PBE+D3(BJ) predicts that ordered W0.75Mo0.25S0.5Se1.5 (Pm) has a computed minimum direct band gap of 1.030 eV. HSE06 predicts that Bi2 Ge1 Te4 (R-3m) (at 4.5 GPa) has a computed minimum direct band gap of 0.581 eV. In the lab, Bi2 Ge1 Te4 (R-3m) at ambient pressure shows a band gap of 0.2 eV (0 K). PBE0@PBE predicts that ordered Rb0.5Na0.5O4Cl (R3m) has a computed minimum direct band gap of 7.109 eV. LAK gives zincospiroffite (Zn2Te3O8) (+2% biaxial strain in the (001) plane) a computed minimum direct band gap of 3.950 eV. GW (G0W0 from PBE) predicts that h-BN (P63/mmc) (-4.5% biaxial strain in the (0001) plane, other dimensions held) has a computed minimum direct band gap of 5.684 eV. In experiments on BN (hexagonal (layered), P63/mmc), the smallest direct gap is 6.42 eV (film, 300 K, photocurrent excitation spectroscopy). PBE0 predicts that Ca1 F4 Hg1 (Cmmm) has a computed minimum direct band gap of 5.281 eV. PBE0@PBE gives Ga4 In1 N6 Y1 (Cm) a computed minimum direct band gap of 3.090 eV. GW (G0W0 from LDA) predicts that cubic perovskite lead metastannate (Pm-3m) (at 5 GPa) has a computed minimum direct band gap of 4.679 eV. Experiment gives PbSnO3 (Fd-3m) at ambient pressure a band gap of 2.8 eV (powder, UV-vis diffuse reflectance). HSE06 gives Al2 O6 Sr1 Ti1 (Imm2) a computed minimum direct band gap of 3.703 eV. HSE06@PBE predicts that Sb2As2Se3Te3 (Pm) (+1.2% uniaxial strain along [100]) has a computed minimum direct band gap of 0.626 eV. PBE+D3 predicts that In6 S1 Se3 Te2 (Cm) (-3% biaxial strain in the (010) plane) has a computed minimum direct band gap of 0.267 eV. HSE06@PBE gives Ag1 Na1 O1 (I4/mmm) (+2% uniaxial strain along [001], other dimensions held) a computed minimum direct band gap of 2.492 eV.